Simulation summary

formula  space group  system  theory  remark  result  lab value
NaCrSi2O6  C2/c  -  hybrid DFT (HSE06)  -  calculated widest DOS gap near the Fermi level E<sub>F</sub> 4.842 eV; calculated HOMO-LUMO energy gap ΔE<sub>HL</sub> 4.842 eV; max. atomic spin moment m<sub>s</sub> 2.588 μB  ordered moment 2.3 μB (for Cr)
monoclinic Mg<sub>3</sub>Pb<sub>4</sub>S<sub>3</sub>Se<sub>4</sub>  Cm, No. 8  selenium-site arsenic (site 4 of 4), 1 in 12  DFT (r2SCAN)  doubtful: the moment doesn't fit the electron count, so bands are partly filled on this k-mesh  calculated widest DOS gap near the Fermi level E<sub>F</sub> 0.480 eV; calculated HOMO-LUMO energy gap ΔE<sub>HL</sub> 0.000 eV  -